1. cadmium titanium oxide CdTi2O5 (Cmcm, orthorhombic): TASK calculated bandgap energy 3.40 eV
2. BiInS (Pnma): HSE calculated smallest direct gap 1.29 eV, calculated Eg (with SOC) 0.56 eV
3. barium copper selenide BaCuSe2 (P4/nmm, tetragonal): r²SCAN+rVV10 elongation of the Wulff polyhedron 1, equilibrium crystal shape (ECS) flatness 1.24, surface energy weighted by Wulff facet area fractions 0.49 J/m², formation energy of a 5 nm nanoparticle -1.215 eV per atom, sphericity of the equilibrium crystal shape 0.881
4. cesium platinum carbide Cs2PtC2 (P-3m1, trigonal): HSE calculated smallest direct gap 2.00 eV
5. W-Ni compound WNi (P2_1/m, monoclinic), (010) surface plane, slab: large: RPBE RPBE ΔE_ads(*H) -0.69 eV
6. sodium copper oxide NaCuO (I4/mmm, tetragonal), (110) surface plane: r²SCAN surface energy per unit area 0.39 J/m²
7. potassium molybdenum chloride K3Mo2Cl9 (P6_3/m, hexagonal), (20-21) surface plane: r²SCAN+U+rVV10 surface energy per unit area 0.20 J/m²
8. BeZnGe2As4 (I-4, tetragonal), (114) surface plane: r²SCAN (remark: may be polar) surface energy per unit area 0.90 J/m²
9. Sr3V2O8 (R-3m): r²SCAN electron polaron level depth (E_CBM − ε_pol) 2.03 eV, EST (electron) 0.85 eV
10. Co-Ir compound Co3Ir (Pm-3m, cubic), (111) surface plane: RPBE (remark: on (111), next to Co and Ir) final-state energy EFS for H2O dissociation (adjacent fragments, RPBE) 0.14 eV
11. iron nitride Fe3N (C222_1, orthorhombic): r²SCAN magnetization M 0.00 Bohr magnetons per atom [observed: Fe3N (P6322): saturation moment per atom = 1.5 μB (spontaneous magnetisation)]
12. mercury beryllium telluride Hg3BeTe4 (P-43m, cubic): r²SCAN+rVV10 calculated smallest direct gap 0.52 eV
13. scandium titanium nitride ScTiN2 (R-3m, rhombohedral): GGA-PBEsol E_f -2.01 eV per atom
14. Nb-Pt compound NbPt2 (Immm, orthorhombic): r²SCAN mass density 16.90 g/cc, energy relative to competing phases -46 meV/atom, E_coh per atom 6.70 eV per atom, total density of states (TDOS) at EF 0.53 per eV per atom
15. europium manganese boride EuMn2B6 (Immm, orthorhombic): r²SCAN maximum atomic magnetic moment μ_max 6.61 μ_B, μ_0M_s 0.00 T, magnitude of the spin polarisation of the Fermi-level density of states 0.00 %, energy advantage of parallel spin alignment over the best alternative arrangement -115 meV per magnetic atom
16. NaSr5Ge5N2 (Pmmn, orthorhombic): r²SCAN G 30 GPa, Young's modulus E 74 GPa
17. inverse perovskite Yb3PbO, (100) surface plane: r²SCAN surface energy per unit area 1.00 J/m²
18. barium neptunium niobium oxide Ba2NpNbO6 (C2/m, monoclinic): r²SCAN mass density 7.39 g/cc, energy relative to competing phases 37 meV/atom, E_coh per atom 6.43 eV per atom, total density of states (TDOS) at EF 0.07 per eV per atom
19. sodium iron oxide Na3Fe5O9 (C2/c, monoclinic): r²SCAN+rVV10 average volume per atom 12.3 A^3/atom [observed: volume = 12.59 Å³/atom (diffraction)]
20. sodalite-type Ca4Al6O13, (110) surface plane: DD-RSH-CAM, as a correction to r²SCAN (remark: a learned potential puts a cut that couldn't be used 1.15 J/m² lower) E_vac − E_CBM (DD-RSH-CAM) 1.61 eV, DD-RSH-CAM ionization energy (IE) of the lowest-energy facet 9.59 eV
21. barium molybdenum oxide Ba3Mo2O9 (R-3c, rhombohedral): r²SCAN G 27 GPa, Young's modulus E 73 GPa
22. PdAsS (P2_13, cubic), (100) surface plane: r²SCAN r²SCAN adsorption energy of C 3.832 eV, ΔE_ads(CH3) at the r²SCAN level 0.37 eV, r2SCAN adsorption energy of C relative to that of CH3 3.46 eV
23. lanthanum ruthenium germanide La3RuGe3 (Cmcm, orthorhombic), (001) surface plane: r²SCAN surface energy per unit area 0.88 J/m²
24. RbB3O5 (P212121), (110) surface: r²SCAN valence band maximum below the vacuum level 4.80 eV